Computed values

PBEsol run on Pt2GaSb (Pmn21), (001)-plane biaxial strain: -1.2% finished: maximum distance from Sb to its first-shell neighbors = 2.786 Å, strain component in the direction normal to (001) = 1.580 %
WC run on hcp ruthenium, (0001)-plane biaxial strain: +2.25% finished: D(E) averaged from about 0.2 eV below to about 0.2 eV above E_F = 0.811 states/eV per atom, average v_F = 6.592 10⁵ m/s
GFN1-xTB (tight binding) run on rock-salt indium nitride (Fm-3m), uniaxial strain ε = +0.75% along [001] finished: cell volume per atom = 14.4 A^3/atom; vs lab value: unstrained InN (P63mc): volume 15.39 Å³/atom (diffraction)
PBE+U run on Mn3Ta2O8 (C2/c) finished: formation energy from the elements = -2.77 eV per atom